Simulation summary

Compound & Symmetry & System & Functional & Remark & Result & experiment \\
\hline
Cd$_{3}$MgSe$_{4}$ & C2/m & +3% [100] uniaxial strain & vdW-DF & - & theoretical bandgap energy 0.00 eV & - \\
PuNTe & P4/nmm & +3% (001) biaxial strain & HSE12 & - & theoretical bandgap energy 0.00 eV & - \\
Pb$_{2}$TeSe & P4/mmm & - & r²SCAN+rVV10 & doubtful & mean Fermi velocity ⟨v$_{F}$⟩ 3.814 10⁵ m/s & - \\
Sc$_{5}$SbBi$_{4}$ & Immm & - & DFT (PBEsol) & - & V/N 25.9 A^3/atom & - \\
Ga2TaPO8 & Cmmm & at 6 GPa & DFT (PBEsol) & - & direction-averaged hole mass m$_{h}$ (harmonic mean) 1.874 m₀ & - \\
Zn$_{2}$CdMgSe$_{2}$S$_{2}$ & Cm & - & optB86b-vdW & - & theoretical lowest direct band-gap energy E$_{dir}$ 1.399 eV & - \\
PdAg$_{3}$La$_{2}$ & Pmm2 & cell parameters taken from La$_{2}$Ag$_{3}$Ni & HSE06 hybrid DFT & - & electronic DOS in a window of about ±0.2 eV centered on the Fermi energy 0.596 states/eV per atom & - \\
WCrN$_{2}$ & Cm & -2.25% (001) biaxial strain & CHGNet 0.3.0 (machine-learned potential) & - & V/N 9.3 A^3/atom & - \\
Cu$_{2}$LuSi & Cmcm & -1% (100) biaxial strain & DFT (PBEsol) & - & electronic DOS in a window of about ±0.2 eV centered on the Fermi energy 0.437 states/eV per atom; strain-induced change in total energy 1.878 meV atom⁻¹; ⟨σ$_{∥}$⟩ (tension positive) -1.692 GPa & - \\
FeCr$_{3}$ & Cmcm & -1.6% (001) biaxial strain & r2SCAN meta-GGA & - & spin polarization near the Fermi level 38.32 %; maximum atom-resolved spin moment 2.136 μ_B; strain-induced change in total energy 120.7 meV atom⁻¹; ⟨σ$_{∥}$⟩ (tension positive) -6.971 GPa & - \\
Ti2CrN3 & I4/mmm & - & HSE06 hybrid DFT & - & theoretical bandgap energy 0.00 eV & - \\
Fe2Co2In & R-3m & - & HSE06 hybrid DFT & - & net magnetization 1.90 μB/atom & - \\
CaBa$_{3}$S$_{4}$ & Pmma & - & r²SCAN+D4 & - & theoretical bandgap energy 2.55 eV & - \\
Al$_{2}$NiIr$_{2}$MnHf$_{2}$ & P-4m2 & cell parameters taken from Ti$_{2}$MnIr$_{2}$NiAl$_{2}$ & PET-OMat-S (machine-learned potential) & - & bulk modulus B 286 GPa & - \\
Pb6SSe4Te & P3m1 & - & HSE06 hybrid DFT & - & theoretical lowest direct band-gap energy E$_{dir}$ 0.853 eV & - \\
WTa$_{2}$Ge$_{2}$ & P4/mbm & -1.5% (001) biaxial strain & PET-OMAD-S (machine-learned potential) & - & V/N 15.6 A^3/atom & - \\
V2CrGaO6 & R3 & - & PET-OMat-S (machine-learned potential) & - & frequency of the lowest Γ-point optical mode (negative values denote imaginary frequencies) 173.3 cm-1 & - \\
Al$_{4}$Ni$_{2}$CoRh & Amm2 & - & OFR2 & - & net magnetization 0.10 μB/atom & - \\
double perovskite tricalcium tungstate & - & - & DFT (PBEsol) & - & median optical transition energy 7.588 eV & - \\
AlIn$_{2}$P$_{2}$As & Cm & - & HSE06 hybrid DFT & - & enthalpy of formation -0.45 eV/atom & - \\
lithium tantalate & P4/mbm & - & rVV10 & - & V/N 11.7 A^3/atom & LiTaO3 (R3c): volume = 10.56 Å³/atom (diffraction) \\
FeCo3Pd & P21/m & - & DFT (PBEsol) & - & enthalpy of formation 0.05 eV/atom & - \\
Ga$_{2}$In$_{4}$P$_{3}$As$_{3}$ & P3m1 & - & HSE06 hybrid DFT & - & enthalpy of formation -0.36 eV/atom & - \\
Ga$_{5}$InAl$_{2}$As$_{7}$Sb & Pm & +0.5% [001] uniaxial strain & HSEsol & doubtful: the result may owe much to the strain of another method's geometry & theoretical lowest direct band-gap energy E$_{dir}$ 0.279 eV & - \\